- HfB2O5 (space group P21/c): rVV10 orientation-averaged shear modulus G 135 GPa, Young's modulus of a randomly oriented polycrystal 338 GPa, Poisson's ratio (polycrystalline average) 0.248, C11 389 GPa, C12 137 GPa, C13 106 GPa
- spodumene (LiAlSi2O6): PBE calculated smallest direct band-gap energy E_g,dir 5.49 eV
- antifluorite K2Se (space group No. 225): r²SCAN-L volume per atom 37.1 Å^3/atom; vs experimental value: volume 37.69 Å³/atom (diffraction)
- Cs3As (space group No. 185): PBE+D3 volume per atom 46.8 Å^3/atom; vs experimental value: volume 46.77 Å³/atom (293 K, diffraction)